Calculated properties

We ran r²SCAN on tetragonal ordered LiGa0.75Al0.25Ge (space group I-42m) and found that its bulk modulus is 59 GPa.
When Sr3MgTcO6 (space group R-3c) is calculated with r²SCAN, the net moment is 0.00 μB per atom.
When Mg3B20 (space group R3m) is calculated with r²SCAN, the density is 2.43 g/cm³ and the cohesive energy is 5.60 eV/atom.
We ran r2SCAN+rVV10 on Ni2Sb2Se5 (space group P21/m) and found that its largest atomic moment is 0.69 μB, its magnetisation is 0.00 T, its size of the spin polarisation at Fermi level is 0.00 % and its lead of parallel spins over the best other order is -12 meV per magnetic atom.
We ran r2SCAN+DMFT at 600 K with a fixed double counting on V2FeB2 (space group P4/mbm) (double counting: fixed, bands: r2scan, kelvin: 600) and found that its magnetic ions' share of the states at the poorer edge of the gap by DMFT, taken as 0 if there is no gap or a wide band sets it is 0.00 %.
When trigonal MgPdBi2 (space group P3m1) is calculated with r2SCAN+rVV10, the theoretical band gap is 0.00 eV.
We ran r²SCAN on Ni4BiAs3 (space group Cmcm) and found that its shear modulus is 45 GPa and its Young's modulus is 120 GPa.
When monoclinic PtSc2O4 (space group P2_1/c) (non-spin-polarized) is calculated with r²SCAN, the energy of formation is -2.81 eV per atom.
When monoclinic Li5AsO (space group C2/c) is calculated with HSE, the theoretical least direct gap is 2.12 eV and the theoretical band gap with spin-orbit coupling is 2.08 eV.
We ran GGA-PBEsol on Li4TaV2Mo5N12 (space group P321) and found that its bulk modulus is 255 GPa.
We ran r²SCAN on the (10-14) surface of Hf11N12 (space group R-3m) and found that its surface energy is 2.15 J/m².
When tetragonal FeN (iron mononitride) (space group P4_2/mmc) is calculated with r²SCAN, the volume is 10.3 Å³ per atom. Experiment gives FeN (F-43m) a volume of 9.99 Å³/atom (diffraction).
When orthorhombic Au2AgGa (space group Pmc2_1) is calculated with r²SCAN, the density is 13.38 g/cm³, the energy above competing phases is 14 meV/atom, the cohesive energy is 3.27 eV/atom and the states at Fermi level is 0.26 per eV per atom.
When orthorhombic ordered MoFeGe0.5Si0.5 (space group Pmc2_1) is calculated with r²SCAN, the net moment is 0.00 μB per atom.
We ran r²SCAN on orthorhombic Co4Ni4Pd (space group Cmcm) and found that its net moment is 1.20 μB per atom.
We ran r²SCAN on cubic PbO2 (lead dioxide) (space group Fm-3m) and found that its net moment is 0.00 μB per atom.